r2SCAN+rVV10 run on F2 O1 P2 Si1 (space group #2) finished: total magnetic moment per atom = 0.00 Bohr magnetons per atom
PBEsol run on Au3 Ba2 Ge5 (space group #72) finished: average linear CTE at 300 K from full quasi-harmonic PBEsol calculations = 19.3 ppm/K, PBEsol thermal expansion mode cancellation ratio −α_neg/α_pos at 300 K = 0.0 %, mean linear CTE mismatch vs 21 × 10⁻⁶/K at 300 K (PBEsol) = 3.9 ppm/K
phonons alone in PBEsol, at 300 K run on Be2 Ir1 (space group #139) finished: electron mean free path at 300 K = 12.4 nm
r2SCAN run on Rh1 Te2 (space group #12) finished: r2SCAN resistivity of a square wire of width 8 nm at 300 K = 59.0 μΩ cm
Boltzmann equation in PET-OMat, on a structure that the potential relaxed and DFT didn't run on Be1 Cr1 O4 (space group #82), temperature: 300 finished: off-diagonal share of the lattice thermal conductivity at 300 K in an MLIP-based BTE calculation = 8 %, Γ_4ph/Γ_total of heat-carrying modes (300 K, BTE, ML potential) = 38 %, phonon mean free path at 50% cumulative lattice thermal conductivity at 300 K (BTE, machine-learning potential) = 6.1 nm
HSE06 run on F14 Lu3 Rb5 (space group #128) finished: calculated smallest direct band-gap energy Eg,dir = 8.22 eV
r2SCAN run on Pd4Se (space group P-421c) finished: spectrally averaged (700–1350 nm) volume-normalised absorption of a small nanosphere in water = 5.5 μm² per μm³, spectrally averaged (400–700 nm) volume-normalised absorption of a small nanosphere in water = 17.1 μm² per μm³
r2SCAN+rVV10 run on Sr2Pb2BrCl7 (space group Pm) finished: calculated density = 4.82 g/cm3, formation energy with respect to competing phases = 19 meV/atom, energy of cohesion = 3.86 eV atom⁻¹
r2SCAN+rVV10 run on Mo1 O10 P2 Ti1 (space group #85) finished: total magnetic moment per atom = 0.00 Bohr magnetons per atom
r2SCAN run on In1 Pd1 (space group #191) finished: total magnetic moment per atom = 0.00 Bohr magnetons per atom
PBEsol run on Na1 S4 Ta1 Ti1 (space group #10) finished: mean atomic volume = 19.7 Å3/atom
r2SCAN+rVV10 run on SrPb2As2 (space group R-3m) finished: calculated density = 7.22 g/cm3, energy of cohesion = 3.54 eV atom⁻¹, density of states at the Fermi level = 0.003 per eV per atom
r2SCAN+rVV10 run on In2 Na1 Se4 Tl1 (space group #97) finished: calculated density = 6.05 g/cm3, formation energy with respect to competing phases = 28 meV/atom, energy of cohesion = 3.26 eV atom⁻¹
r2SCAN run on K2 Pt1 Te2 (space group #71) finished: high-frequency dielectric constant = 6.46
RPBE run on Ca1 F4 Li2 (space group #139), compare: mixture finished: volume V from the Hammer–Hansen–Nørskov functional (RPBE) = 11.71 Å3/atom, RPBE enthalpy of formation ΔHf at 0 K = -3.224 eV atom⁻¹
HSE06 run on Y2Ti3MoO12 (space group P-1) finished: calculated electronic band gap = 3.51 eV
PBEsol, harmonic run on 3R-CuAlO2 finished: PBEsol frequency of the lowest zone-center optical mode (imaginary given as negative) = 154 cm-1, PBEsol wavenumber of the highest mode at q = 0 with no LO-TO correction = 752 cm-1, lowest phonon frequency at cell-doubling q-points (PBEsol, negative if imaginary) = 75 cm-1, most negative phonon frequency (PBEsol, 0 if no imaginary modes) = 0 cm-1, PBEsol highest phonon frequency ω_max = 856 cm-1, average phonon wavenumber in GGA-PBEsol = 410 cm-1; vs experiment: highest zone-centre phonon 773 cm⁻¹ (delafossite 3R, powder, 300 K, Raman spectroscopy)
r2SCAN run on B1 Bi1 Mg1 Pd6 (space group #131) finished: mean atomic volume = 15.5 Å3/atom
r2SCAN run on RbScOF2 (space group P4/mmm) (remark: without LO-TO splitting) finished: highest phonon wavenumber at q = 0 (without LO–TO splitting) = 411 cm-1
DD-RSH-CAM with spin-orbit coupling run on KBi3O4I2 (space group Cm) finished: calculated electronic band gap = 2.71 eV
r2SCAN, harmonic run on GdMnOsH6 (space group F-43m), element: H finished: lowest zone-center optical phonon frequency from r2SCAN (imaginary modes shown as negative) = 82 cm-1, r2SCAN maximum zone-center phonon frequency without the nonanalytic correction = 1920 cm-1, lowest cell-doubling phonon frequency (r2SCAN, negative if imaginary) = 43 cm-1, r2SCAN imaginary soft-mode frequency (most negative value, 0 if none) = 0 cm-1, maximum phonon frequency (r2SCAN) = 1920 cm-1, mode-averaged phonon frequency ω_avg from the r2SCAN meta-GGA = 714 cm-1
r2SCAN run on Cu1 La1 O1 S1 (space group #129) finished: formation energy from the elements = -2.27 eV atom⁻¹
r2SCAN+rVV10 run on Ba3 N3 Re1 (space group #176) finished: calculated electronic band gap = 0.00 eV
r2SCAN run on ordered Mg0.5Cd0.5S2C2N2 (space group #4) finished: mean atomic volume = 29.1 Å3/atom